First-principles data

## YCoSi (No. 129)
r2SCAN meta-GGA results
bulk modulus: 96 GPa

## NaSr₂IrO₆ (No. 14)
r2SCAN meta-GGA results
bulk modulus: 86 GPa

## Sm6NpO12 (R-3)
r2SCAN meta-GGA results
bulk modulus: 143 GPa

## MgHf(BO₃)₂ (No. 148)
r2SCAN+rVV10 results
bulk modulus: 157 GPa

## SrIr₃B₂ (No. 191)
r2SCAN meta-GGA results
bulk modulus: 235 GPa

## Ti₂V₂C₃ (No. 166)
r2SCAN meta-GGA results
bulk modulus: 241 GPa

## Rb2KYF6 (P21/c)
r2SCAN meta-GGA results
bulk modulus: 34 GPa

## La₄Ga₂O₉ (No. 14)
r2SCAN meta-GGA results
bulk modulus: 116 GPa

## orthorhombic LuFeO₃
r2SCAN+U results
bulk modulus: 199 GPa

## Li₆AuIn (No. 166)
r2SCAN+rVV10 results
bulk modulus: 30 GPa

## tetragonal InTe (I4/mcm)
r2SCAN+rVV10 results
bulk modulus: 25 GPa
measured: bulk modulus = 28.7 GPa (high-pressure diffraction)

## Sc₅SbTe₄ (No. 87)
r2SCAN meta-GGA results
bulk modulus: 67 GPa

## La2Te5 (Cmcm)
r2SCAN+rVV10 results
bulk modulus: 47 GPa

## Zr₃SiO (No. 63)
r2SCAN meta-GGA results
bulk modulus: 162 GPa

## TiW7 (Im-3m)
r2SCAN meta-GGA results
bulk modulus: 294 GPa

## PaPt3 (P63/mmc)
r2SCAN meta-GGA results
bulk modulus: 219 GPa

## La₃TiO (No. 221)
DFT (PBEsol) results
bulk modulus: 66 GPa

## LaP₂ (lanthanum diphosphide) (No. 9)
r2SCAN meta-GGA results
bulk modulus: 71 GPa

## ordered Sc₀.₁₂₅Al₀.₈₇₅TiN₂ (No. 2)
r2SCAN meta-GGA results
bulk modulus: 274 GPa

## DyPd₂P₂ (No. 139)
r2SCAN meta-GGA results
bulk modulus: 146 GPa

## GdV₂O₄ (No. 62)
r2SCAN+rVV10 results
bulk modulus: 197 GPa

## Ni4ZnGa3 (R3)
r2SCAN meta-GGA results
bulk modulus: 163 GPa

## CaAl2Si2-type BaMg₂As₂
r2SCAN+rVV10 results
bulk modulus: 51 GPa

## Ta₂OsAl₃ (No. 194)
r2SCAN meta-GGA results
bulk modulus: 204 GPa

## CsGeTaS₅ (No. 2)
r2SCAN meta-GGA results
bulk modulus: 17 GPa

## Zn₂AlO₂N (No. 29)
r2SCAN+rVV10 results
bulk modulus: 170 GPa

## TbScS₃ (No. 62)
r2SCAN meta-GGA results
bulk modulus: 82 GPa

## Ta₄Ru (No. 166)
r2SCAN meta-GGA results
bulk modulus: 231 GPa

## CaNi4Zn (Cmmm)
r2SCAN meta-GGA results
bulk modulus: 127 GPa

## L12 ZrAl3 (Pm-3m)
r2SCAN+rVV10 results
bulk modulus: 113 GPa

## Tc₅Si₃ (No. 140)
r2SCAN meta-GGA results
bulk modulus: 282 GPa

## La₂MgAl₇ (No. 115)
r2SCAN+rVV10 results
bulk modulus: 70 GPa